## AuMgSe4Zn2 (I-42m), (001) in-plane biaxial strain of +1.2%
HSE06 results
density of states N(E) averaged over approximately EF ± 0.2 eV: 0.558 states/eV per atom
strain energy: 1.202 meV atom⁻¹
average in-plane stress (σxx + σyy)/2 (tensile > 0): 0.574 GPa

## PbSe2 (I4/mcm)
PET-MAD-S 1.6 (machine-learned potential) results
volume per atom: 27.4 Å³/atom

## MgPb2S3 (Immm)
B1WC results
theoretical direct band gap: 1.969 eV

## hexagonal CdS, +1% uniaxial strain parallel to [0001]
AM05 results
remark: without LO-TO splitting
maximum zone-center phonon frequency (no LO-TO splitting): 290 cm^-1
measured: CdS (F-43m): highest zone-centre phonon 246 cm⁻¹ (film, 4.1 nm, 100 K, in situ resonant Raman)

## Al2CuMo3 (P2/m)
PBEsol results
volume per atom: 14.4 Å³/atom

## Cd3S7Zn4 (R3m)
HSE06 results
theoretical energy gap: 2.43 eV

## Nb2Rh3Ti (P4/mmm)
PBEsol results
volume per atom: 15.0 Å³/atom

## Ir2ZnZr (P4/mmm), (110) in-plane biaxial strain of -0.75%
r²SCAN results
strain perpendicular to the (110) plane: 0.601 %